DFT results

According to GGA-PBEsol, rhombohedral BAlPSb in R3m, #160 has a lattice constant a of 3.770 Å, a unit cell dimension c of 18.83 Å, a density ρ of 4.096 g/cm^3, a mean NN distance of 2.148 Å and a mean nearest-neighbour distance of P of 1.971 Å.
At the r²SCAN level, jacutingaite (Pt₂HgSe₃) shows a lattice constant a of 7.430 Å and a unit cell dimension c of 5.403 Å. Measurements on it find a = 7.348, c = 5.295 Å (powder X-ray diffraction).
According to GGA-PBEsol, orthorhombic NiB in Cmcm, #63 has a lattice constant a of 2.891 Å, a unit-cell edge length b of 7.312 Å, a unit cell dimension c of 2.969 Å, a density ρ of 7.356 g/cm^3, a mean NN distance of 1.936 Å and a minimum distance between any two atoms of 1.788 Å. As measured, it has a = 2.925, b = 7.396, c = 2.966 Å (diffraction, on the paper's own axes) and a density of 7.13 g/cm³ (CrB type).
At the GGA-PBEsol level, a thin film exposing the (100) face of TiSi (~10 Å thick) shows a lattice constant a of 3.620 Å, a unit-cell edge length b of 4.963 Å, a mean NN distance of 2.442 Å and a thickness excluding van der Waals radii of 8.077 Å.
According to GGA-PBE, triclinic Ga₂AlP₃ in P1̄, #2 has a lattice constant a of 3.887 Å, a unit-cell edge length b of 6.856 Å and a unit cell dimension c of 10.27 Å.
According to GGA-PBEsol, the point defect Zr_Hf in tetragonal HfO₂ (substituted fraction x = 1/8) has a lattice constant a of 3.557 Å, a unit cell dimension c of 5.137 Å, a mean distance between the dopant and its 4 nearest neighbours of 2.078 Å and a volume change per atom of 0.360 %.
According to GGA-PBE, cubic V in Im3̄m, #229 has a lattice constant a of 2.998 Å, a density ρ of 6.277 g/cm^3, a mean NN distance of 2.597 Å and a minimum distance between any two atoms of 2.597 Å. Experiment gives V (Im-3m) a = 3.039 Å (bcc) and a density of 6100 kg/m³ (at STP).
According to GGA-PBEsol, N substituting for O (next to 1 Nb and 2 Ta) in TaNbO5 in Pmc21 (1 in 20) has a lattice constant a of 3.814 Å, a unit-cell edge length b of 7.207 Å, a unit cell dimension c of 6.242 Å, a mean distance between the dopant and its 3 nearest neighbours of 2.071 Å and a volume change per atom of -0.219 %.